First-principles data

1. Ga2NAs [Pm], phosphorus atom occupying a nitrogen lattice site (site 3 of 3), 1 in every 6 substituted: r²SCAN a-axis lattice constant 6.488 angstrom, b 3.633 angstrom, c-axis lattice parameter 8.914 angstrom, ⟨dNN⟩ (dopant site, 4-fold coordination) 2.369 angstrom, per-atom volume change ΔV/V0 5.643 %
2. Co2Pt3Cu3 [R3m], gallium atom occupying a cobalt lattice site (next to 6 Co and 6 Cu), with 12.5% gallium: GGA-PBEsol a-axis lattice constant 2.653 angstrom, c-axis lattice parameter 50.94 angstrom, ⟨dNN⟩ (dopant site, 12-fold coordination) 2.593 angstrom, per-atom volume change ΔV/V0 0.616 %
3. L12 UTl3, lanthanum atom occupying a uranium lattice site, 1 in every 8 substituted: GGA-PBEsol a-axis lattice constant 4.673 angstrom, ⟨dNN⟩ (dopant site, 12-fold coordination) 3.344 angstrom, per-atom volume change ΔV/V0 1.130 %
4. Pb4Se3Te [P2_1/m]: HSE a-axis lattice constant 10.83 angstrom, b 4.422 angstrom, c-axis lattice parameter 10.84 angstrom, density 8.092 g/cm³, average nearest-neighbor distance 3.089 angstrom, conventional unit-cell parameter β 109.4 deg
5. Y4Cu2ZnGa [R-3m]: r²SCAN a-axis lattice constant 4.980 angstrom, c-axis lattice parameter 24.47 angstrom
6. BaMgAgAl [R3m]: r²SCAN a-axis lattice constant 4.762 angstrom, c-axis lattice parameter 18.01 angstrom, density 4.175 g/cm³, average nearest-neighbor distance 2.910 angstrom, avg. distance from Al to its 6 NNs 2.846 angstrom
7. rhombohedral LaOF [R-3m]: GGA-PBEsol a-axis lattice constant 4.011 angstrom, c-axis lattice parameter 20.05 angstrom, density 6.204 g/cm³, average nearest-neighbor distance 2.439 angstrom, avg. distance from La to its 8 NNs 2.480 angstrom; vs experiment: a = 4.051, c = 20.038 Å (γ); LaOF (phase not stated): density = 6.02 g/cm³
8. SnGeSb4Te8 [Pm]: rVV10 a-axis lattice constant 7.604 angstrom, b 4.393 angstrom, c-axis lattice parameter 14.31 angstrom, density 5.996 g/cm³, average nearest-neighbor distance 3.034 angstrom, conventional unit-cell parameter β 100.2 deg
9. SrAg2Si2 [I4/mmm], copper atom occupying a silver lattice site, with 10% copper: r²SCAN a-axis lattice constant 4.371 angstrom, c-axis lattice parameter 10.42 angstrom, ⟨dNN⟩ (dopant site, 4-fold coordination) 2.502 angstrom, per-atom volume change ΔV/V0 -1.424 %
10. Ba2LaTaO6 [R-3], cerium atom occupying a lanthanum lattice site, 1 in every 4 substituted: GGA-PBEsol a-axis lattice constant 6.107 angstrom, c-axis lattice parameter 14.65 angstrom, ⟨dNN⟩ (dopant site, 6-fold coordination) 2.322 angstrom, per-atom volume change ΔV/V0 -0.541 %
11. karrooite (MgTi2O5) [Cmcm]: r²SCAN a-axis lattice constant 3.738 angstrom, b 9.728 angstrom, c-axis lattice parameter 10.00 angstrom, density 3.652 g/cm³, average nearest-neighbor distance 1.891 angstrom, avg. distance from Ti to its 6 NNs 1.978 angstrom; vs experiment: a = 3.745, b = 9.749, c = 9.991 Å (powder XRD, on the paper's own axes), density = 3.66 g/cm³ (theoretical full density)
12. LaCu3Ge2 [P63/mmc]: r²SCAN a-axis lattice constant 4.110 angstrom, c-axis lattice parameter 14.15 angstrom
13. Ge2Si [P31m], Mn substituting for Si, 1 in 12: r²SCAN a-axis lattice constant 6.821 angstrom, c-axis lattice parameter 6.527 angstrom, ⟨dNN⟩ (dopant site, 4-fold coordination) 2.441 angstrom, per-atom volume change ΔV/V0 0.617 %
14. CaNi3Si2 [P6/mmm], zinc atom occupying a silicon lattice site, 1 in every 12 substituted: r²SCAN a-axis lattice constant 5.180 angstrom, c-axis lattice parameter 3.583 angstrom, ⟨dNN⟩ (dopant site, 6-fold coordination) 2.411 angstrom, per-atom volume change ΔV/V0 0.590 %
15. BaPdSiGe2 [I4mm]: r²SCAN a-axis lattice constant 4.546 angstrom, c-axis lattice parameter 10.20 angstrom, density 6.570 g/cm³, average nearest-neighbor distance 2.708 angstrom, smallest interatomic separation 2.516 angstrom
16. CaHf3Pd12 [P4/mmm]: r²SCAN a-axis lattice constant 4.003 angstrom, c-axis lattice parameter 16.06 angstrom
17. MoIr2Co [Cmcm], nickel atom occupying a cobalt lattice site, 1 in every 8 substituted: r²SCAN a-axis lattice constant 5.406 angstrom, b 9.294 angstrom, c-axis lattice parameter 4.280 angstrom, ⟨dNN⟩ (dopant site, 12-fold coordination) 2.667 angstrom, per-atom volume change ΔV/V0 0.142 %
18. Chevrel-phase UMo6S8: GGA-PBEsol a-axis lattice constant 8.873 angstrom, c-axis lattice parameter 11.32 angstrom; vs experiment: a = 9.05, c = 11.32 Å (rhombohedral, hexagonal axes)
19. Y4ZnSe3 [I4/mmm], Cl substituting for Se (site 1 of 2), 1 in 12: r²SCAN a-axis lattice constant 5.783 angstrom, c-axis lattice parameter 11.57 angstrom, ⟨dNN⟩ (dopant site, 6-fold coordination) 2.950 angstrom, per-atom volume change ΔV/V0 -0.303 %
20. L12 AuCu3, magnesium atom occupying a copper lattice site, 1 in every 24 substituted: r²SCAN a-axis lattice constant 3.752 angstrom, ⟨dNN⟩ (dopant site, 12-fold coordination) 2.697 angstrom, per-atom volume change ΔV/V0 1.194 %
21. kotulskite (PdTe) [P6_3/mmc], silicon atom occupying a palladium lattice site, 1 in every 16 substituted: r²SCAN a-axis lattice constant 4.201 angstrom, c-axis lattice parameter 5.724 angstrom, ⟨dNN⟩ (dopant site, 8-fold coordination) 2.843 angstrom, per-atom volume change ΔV/V0 0.632 %
22. wolframite-type InVO4 [P2/c], zirconium atom occupying an indium lattice site, 1 in every 4 substituted: r²SCAN a-axis lattice constant 4.759 angstrom, b 5.544 angstrom, c-axis lattice parameter 4.962 angstrom, ⟨dNN⟩ (dopant site, 6-fold coordination) 2.150 angstrom, per-atom volume change ΔV/V0 -0.844 %
23. YMn2PN [Cmcm]: r²SCAN a-axis lattice constant 3.506 angstrom, b 11.08 angstrom, c-axis lattice parameter 6.904 angstrom, density 6.039 g/cm³, average nearest-neighbor distance 2.117 angstrom, smallest interatomic separation 1.924 angstrom
24. Ga3BNP3 [Amm2]: r²SCAN a-axis lattice constant 3.500 angstrom, b 7.101 angstrom, c-axis lattice parameter 10.07 angstrom
25. AgZnGaTe3 [Cm], lead atom occupying a gallium lattice site, with 25% lead: r²SCAN a-axis lattice constant 14.72 angstrom, b 4.438 angstrom, c-axis lattice parameter 6.318 angstrom, ⟨dNN⟩ (dopant site, 4-fold coordination) 2.989 angstrom, per-atom volume change ΔV/V0 3.471 %
26. hexagonal CrSi2, vanadium atom occupying a silicon lattice site, 1 in every 18 substituted: r²SCAN a-axis lattice constant 4.391 angstrom, c-axis lattice parameter 6.323 angstrom, ⟨dNN⟩ (dopant site, 10-fold coordination) 2.522 angstrom, per-atom volume change ΔV/V0 1.179 %
27. Zr2W2C3 [R-3m]: r²SCAN a-axis lattice constant 3.163 angstrom, c-axis lattice parameter 30.70 angstrom, density 10.98 g/cm³, average nearest-neighbor distance 2.199 angstrom, smallest interatomic separation 2.132 angstrom
28. LaNi2In [P6_3/mmc], barium atom occupying a lanthanum lattice site, 1 in every 8 substituted: r²SCAN a-axis lattice constant 4.448 angstrom, c-axis lattice parameter 9.586 angstrom, ⟨dNN⟩ (dopant site, 2-fold coordination) 3.002 angstrom, per-atom volume change ΔV/V0 2.166 %
29. K2AuAsS4 [P2_1/m]: r²SCAN a-axis lattice constant 6.610 angstrom, b 6.934 angstrom, c-axis lattice parameter 9.566 angstrom
30. rock-salt GaN [Fm-3m], Te substituting for Ga, 1 in 16: r²SCAN a-axis lattice constant 4.290 angstrom, ⟨dNN⟩ (dopant site, 6-fold coordination) 2.228 angstrom, per-atom volume change ΔV/V0 5.292 %
31. IrSn [P-3m1], antimony atom occupying an iridium lattice site, 1 in every 18 substituted: r²SCAN a-axis lattice constant 4.054 angstrom, c-axis lattice parameter 5.571 angstrom, ⟨dNN⟩ (dopant site, 8-fold coordination) 2.880 angstrom, per-atom volume change ΔV/V0 2.124 %
32. orthorhombic Ga2Se3 [Imm2]: r²SCAN a-axis lattice constant 3.857 angstrom, b 11.65 angstrom, c-axis lattice parameter 5.631 angstrom